## RbAuSe2 [P2/m]
r2SCAN+rVV10 results
bulk modulus K: 23 GPa

## lanthanum iridium germanide LaIrGe [P213]
DFT-r2SCAN results
bulk modulus K: 112 GPa

## europium nickel boride EuNi4B [P6/mmm]
DFT-PBE results
bulk modulus K: 139 GPa

## Al4SiC4 [P63mc]
DFT-r2SCAN results
bulk modulus K: 163 GPa
lab value: bulk modulus 182 GPa (powder, 295 K, energy-dispersive synchrotron X-ray diffraction to 6 GPa)

## α-magnesium bismuthide
r2SCAN+rVV10 results
bulk modulus K: 42 GPa
lab value: bulk modulus 37 GPa (trigonal CaAl2Si2-type, 300 K, equation of state fit to powder XRD)

## Al2TiSnO6 [P-3]
r2SCAN+rVV10 results
bulk modulus K: 70 GPa

## thallium silver telluride TlAgTe [P21/m]
r2SCAN+rVV10 results
bulk modulus K: 31 GPa

## intermetallic MgZr3Cu4 [R-3m]
DFT-PBE results
bulk modulus K: 107 GPa